[DFT (r2SCAN)] RbBaSnNbO6 (#216): K0 = 171 GPa
[r2SCAN+rVV10] CsIn5(TeO3)4Br8 (#1): K0 = 26 GPa
[r2SCAN+rVV10] PaSiTe (#139): K0 = 89 GPa
[r2SCAN+U] Cu13Mg3Co4Pt3Rh3O26 (R3): K0 = 169 GPa
[r2SCAN+rVV10] rhombohedral BS: K0 = 60 GPa [measured: bulk modulus = 42.2 GPa (rhombohedral r-BS, powder, 300 K, synchrotron X-ray diffraction in diamond anvil cell)]
[DFT (r2SCAN)] Li3Mn4Co5Sb4 (#215): K0 = 105 GPa
[DFT (r2SCAN)] Sc2Cu2In (#127): K0 = 94 GPa
[r2SCAN+rVV10] Sc2Ti5Ge2N10 (#10): K0 = 165 GPa
[r2SCAN+rVV10] Zn4Ge3Se10 (I-42d): K0 = 41 GPa
[DFT (r2SCAN)] Cu2MgHfO4 (#10): K0 = 138 GPa
[r2SCAN+U] ZnPt3O7 (#62): K0 = 141 GPa
[DFT-PBEsol] ThRu2Os2As10P2 (#12): K0 = 153 GPa
[DFT (r2SCAN)] Ni3Ga2Ge (P6/mmm): K0 = 149 GPa
[DFT-PBEsol] Nb4VO5 (#123): K0 = 263 GPa
[DFT (r2SCAN)] MnFe2Rh3 (#164): K0 = 203 GPa
[DFT (r2SCAN)] KBiTiVO6 (#28): K0 = 64 GPa